PET-OMAD-S (machine-learned potential) predicts that GeSbCl (P3m1) (remark: doubtful: it relaxed to a cell whose proportions differ from the given one's by over 8%) has an elastic stiffness constant C11 of 16.10 GPa, an elastic stiffness constant C12 of 41.53 GPa, an elastic stiffness constant C13 of 38.23 GPa, an elastic stiffness constant C33 of 72.53 GPa and an elastic stiffness constant C44 of -44.08 GPa.
MACE-MPA-0 (machine-learned potential) gives FePtPd2 (Fm-3m) an elastic stiffness constant C11 of 142.8 GPa, an elastic stiffness constant C12 of 207.4 GPa and an elastic stiffness constant C44 of 93.89 GPa.
PBE+D3(BJ) gives WSnS4 (P-3m1) an elastic stiffness constant C11 of 191.4 GPa, an elastic stiffness constant C12 of 58.06 GPa, an elastic stiffness constant C13 of 7.95 GPa, an elastic stiffness constant C33 of 49.59 GPa and an elastic stiffness constant C44 of -1.65 GPa.
PET-OMat-S (machine-learned potential) gives AuSb2 (Fm-3m) an elastic stiffness constant C11 of 77.68 GPa, an elastic stiffness constant C12 of 66.63 GPa and an elastic stiffness constant C44 of -1.49 GPa.
SevenNet-0 (machine-learned potential) gives Pd4GeSi (P-6m2) an elastic stiffness constant C11 of 143.9 GPa, an elastic stiffness constant C12 of 245.7 GPa, an elastic stiffness constant C13 of 130.9 GPa, an elastic stiffness constant C33 of 219.1 GPa and an elastic stiffness constant C44 of 26.64 GPa.
PET-OMat-S (machine-learned potential) predicts that Mn2PdAu (Fm-3m) (remark: not the ground state) has an elastic stiffness constant C11 of 114.6 GPa, an elastic stiffness constant C12 of 119.3 GPa and an elastic stiffness constant C44 of 65.24 GPa.
MACE-MPA-0 (machine-learned potential) predicts that HfNbO4 (P-4m2) has an elastic stiffness constant C11 of 354.8 GPa, an elastic stiffness constant C12 of 249.4 GPa, an elastic stiffness constant C13 of 90.13 GPa, an elastic stiffness constant C33 of 287.2 GPa and an elastic stiffness constant C44 of -53.17 GPa.
MACE-MPA-0 (machine-learned potential) gives HgZrN2 (R-3m) an elastic stiffness constant C11 of 252.8 GPa, an elastic stiffness constant C12 of 146.9 GPa, an elastic stiffness constant C13 of 105.4 GPa, an elastic stiffness constant C33 of 187.4 GPa and an elastic stiffness constant C44 of -76.08 GPa.
GGA-PBEsol gives SrAg2O2 (I4_1/amd) (remark: doubtful: the cell is unstable against strain in DFT) an elastic stiffness constant C11 of 92.76 GPa, an elastic stiffness constant C12 of 37.98 GPa, an elastic stiffness constant C13 of 73.98 GPa, an elastic stiffness constant C33 of 222.6 GPa and an elastic stiffness constant C44 of -77.71 GPa.
MACE-MPA-0 (machine-learned potential) predicts that InN (Fm-3m) (using the PrN cell parameters) has an elastic stiffness constant C11 of -38.26 GPa, an elastic stiffness constant C12 of 18.79 GPa and an elastic stiffness constant C44 of 66.44 GPa.
GGA-PBEsol predicts that NaSnSb (P4/nmm) has an elastic stiffness constant C11 of 39.41 GPa, an elastic stiffness constant C12 of 21.73 GPa, an elastic stiffness constant C13 of 19.73 GPa, an elastic stiffness constant C33 of 33.28 GPa and an elastic stiffness constant C44 of 3.23 GPa.
PET-MAD-S 1.6 (machine-learned potential) gives Na4PNI2 (P3m1) an elastic stiffness constant C11 of 21.47 GPa, an elastic stiffness constant C12 of 29.66 GPa, an elastic stiffness constant C13 of 11.42 GPa, an elastic stiffness constant C33 of 39.66 GPa and an elastic stiffness constant C44 of 10.41 GPa.
r²SCAN predicts that austenite (Fe) (remark: not the ground state; doubtful) has an elastic stiffness constant C11 of 111.2 GPa, an elastic stiffness constant C12 of 202.9 GPa and an elastic stiffness constant C44 of 73.93 GPa. As measured, it has a C11 of 154 GPa (γ (fcc), single crystal, 1428 K, adiabatic, approximate), a C12 of 122 GPa (fcc, 1428 K) and a C44 of 77 GPa (fcc, 1428 K).
GGA-PBEsol predicts that Ru (Im-3m) (remark: doubtful: the cell is unstable against strain in DFT) has an elastic stiffness constant C11 of 63.18 GPa, an elastic stiffness constant C12 of 439.7 GPa and an elastic stiffness constant C44 of 197.7 GPa.
PET-MAD-S 1.6 (machine-learned potential) gives Ba2HfZrS6 (P-3m1) an elastic stiffness constant C11 of 78.44 GPa, an elastic stiffness constant C12 of 28.94 GPa, an elastic stiffness constant C13 of 13.67 GPa, an elastic stiffness constant C33 of 112.1 GPa and an elastic stiffness constant C44 of -13.09 GPa.
GGA-PBEsol predicts that NbW3 (Pm-3m) (remark: doubtful: the cell is unstable against strain in DFT) has an elastic stiffness constant C11 of -44.72 GPa, an elastic stiffness constant C12 of 420.9 GPa and an elastic stiffness constant C44 of -197.1 GPa.
MACE-MPA-0 (machine-learned potential) predicts that InGa4YN6 (P3m1) has an elastic stiffness constant C11 of 194.9 GPa, an elastic stiffness constant C12 of 69.21 GPa, an elastic stiffness constant C13 of 70.26 GPa, an elastic stiffness constant C33 of 237.8 GPa and an elastic stiffness constant C44 of -168.4 GPa.
PET-OMat-S (machine-learned potential) gives CrNiPt2Cd2 (R3m) (remark: not the ground state) an elastic stiffness constant C11 of 125.9 GPa, an elastic stiffness constant C12 of 89.99 GPa, an elastic stiffness constant C13 of 85.08 GPa, an elastic stiffness constant C33 of 72.58 GPa and an elastic stiffness constant C44 of -8.30 GPa.
GGA-PBE gives rocksalt TiC (remark: doubtful) an elastic stiffness constant C11 of 518.7 GPa. In the lab, it shows a C11 of 500 GPa.
MACE-MPA-0 (machine-learned potential) gives BiGaN2 (R-3m) an elastic stiffness constant C11 of 127.6 GPa, an elastic stiffness constant C12 of 169.0 GPa, an elastic stiffness constant C13 of 97.36 GPa, an elastic stiffness constant C33 of 299.3 GPa and an elastic stiffness constant C44 of 54.27 GPa.
MACE-MPA-0 (machine-learned potential) predicts that NaZn4Bi2 (R-3m) has an elastic stiffness constant C11 of 21.55 GPa, an elastic stiffness constant C12 of 32.78 GPa, an elastic stiffness constant C13 of 13.08 GPa, an elastic stiffness constant C33 of 26.57 GPa and an elastic stiffness constant C44 of -6.91 GPa.
GGA-PBEsol gives Ca2H3AsO6 (P-62m) (remark: doubtful: the cell is unstable against strain in DFT) an elastic stiffness constant C11 of 82.76 GPa, an elastic stiffness constant C12 of 107.2 GPa, an elastic stiffness constant C13 of 30.72 GPa, an elastic stiffness constant C33 of 107.9 GPa, a G_VRH of 13.69 GPa and a VRH-averaged elastic modulus E of 38.37 GPa.
LDA gives B2 VFe (remark: doubtful) an elastic stiffness constant C11 of 307.4 GPa.
PW91 predicts that fcc Nb (remark: doubtful: the cell is unstable against strain in DFT) has an elastic stiffness constant C11 of -16.44 GPa, an elastic stiffness constant C12 of 253.9 GPa and an elastic stiffness constant C44 of -55.92 GPa.